Simulation summary

[PBEsol] delta-hafnium mononitride: V/N = 11.3 Å3/atom [measured: volume = 11.53 Å³/atom (diffraction)]